compound & space group & case & method & remark & result & measured \\
\hline
h-MgO & P63/mmc & at 8 GPa & rigid-ion Morse (force field) & - & lowest zone-center optical phonon frequency (negative if imaginary) 262.2 1/cm & - \\
Sr2AlTaO6 & C2/m & - & PBEsol & doubtful & hole effective mass (harmonic mean over directions) 1.108 m₀ & - \\
Hf$_{3}$SnS$_{3}$Se$_{5}$ & P3m1, trigonal & - & LAK & doubtful: it includes the strain energy of another functional's geometry & formation energy -1.30 eV/atom & - \\
Ag & Fm-3m, cubic & - & PBEsol & - & mean density of states in a window of roughly ±0.2 eV centred on E$_{F}$ 0.263 states/eV per atom; Fermi velocity averaged over the Fermi surface 14.16 10⁵ m/s; polycrystalline shear modulus in the Voigt-Reuss-Hill approximation 35.14 GPa; Hill-averaged Young's modulus 95.99 GPa; elastic modulus C$_{12}$ 106.9 GPa; elastic modulus C$_{44}$ 53.60 GPa & shear modulus 30 GPa (polycrystal, annealed, commercial purity), Young's modulus 82.7 GPa (fcc), C12 93.4 GPa (A1, single crystal, 298 K, adiabatic), C44 46.1 GPa \\
HgF2 & Fm-3m & - & r2SCAN & - & cell volume per atom 14.3 Å³ per atom & volume 14.17 Å³/atom (diffraction) \\
TaTiWC3 & Imm2 & - & PBE & - & cell volume per atom 10.6 Å³ per atom & - \\
hcp Ru & P6$_{3}$/mmc, hexagonal & at 10 GPa & PBE & - & cell volume per atom 13.3 Å³ per atom & Ru (P63/mmc) at ambient pressure: volume 13.57 Å³/atom (diffraction) \\
hcp Cu & - & - & r2SCAN & - & lowest zone-center optical phonon frequency (negative if imaginary) 115.0 1/cm & - \\
TaWS$_{4}$ & Cm, monoclinic & +3.6% uniaxial strain along [100] & PBE+D3(BJ) & - & cell volume per atom 18.5 Å³ per atom & - \\
LaLuAl$_{2}$O$_{6}$ & Pmma, orthorhombic & Pmma order with 67% unlike pairs & TPSS & doubtful: it includes the strain energy of another functional's geometry & ΔE vs. Imm2 order 10.48 meV per atom & - \\
Cd6SeS2Te3 & P31m & - & LDA & - & formation energy -0.42 eV/atom & - \\
moissanite-6H (SiC) & - & started as P63mc & PET-OMAD-S (machine-learned potential) & - & cell volume per atom 10.3 Å³ per atom & volume 10.36 Å³/atom (6-layer polytype, diffraction) \\
rock-salt VC & Fm-3m, cubic & -1.6% biaxial strain in the (001) plane & r2SCAN & - & calculated band-gap energy 0.00 eV & unstrained VC (NaCl type, Fm-3m): band gap 0 eV (a metal, no gap) \\
Y2HgSe4 & P3m1 & at 1.5 GPa & PET-OMat-S (machine-learned potential) & - & cell volume per atom 33.3 Å³ per atom & - \\
SnSrTi$_{2}$O$_{6}$ & Fm-3m, cubic & - & r2SCAN & doubtful & average electron effective mass 0.64 m₀ & - \\
YCuCoP$_{2}$ & I-4m2, tetragonal & -1.5% uniaxial strain along [001] & PBE & - & calculated band-gap energy 0.00 eV & - \\
SnV$_{2}$CGe$_{2}$ & P3m1, trigonal & - & RPBE & - & mean density of states in a window of roughly ±0.2 eV centred on E$_{F}$ 0.743 states/eV per atom & - \\
ScZrRu3Ni3 & P-4m2 & -0.8% uniaxial strain along [110] & optB88-vdW & - & mean density of states in a window of roughly ±0.2 eV centred on E$_{F}$ 1.001 states/eV per atom & - \\
YAl$_{4}$N$_{5}$ & C2/m, monoclinic & - & r2SCAN & without LO-TO splitting & highest optical phonon frequency at Γ 812 1/cm & - \\
Ca2RuO4 & Cmce & - & LDA & - & magnetic moment 0.13 μB per atom & - \\
Be$_{15}$Nb$_{6}$Mn$_{8}$ & Fm-3m, cubic & - & PBE & - & cell volume per atom 11.1 Å³ per atom & - \\
SnSiO4 & F-43m & at 2 GPa & PBEsol & doubtful & hole effective mass (harmonic mean over directions) 2.527 m₀ & - \\
SiZr$_{2}$NbO$_{8}$ & P-4m2, tetragonal & - & PBEsol & - & formation energy -2.83 eV/atom & - \\
LiBaBi & P-6m2, hexagonal & - & LDA & - & calculated band-gap energy 0.32 eV & - \\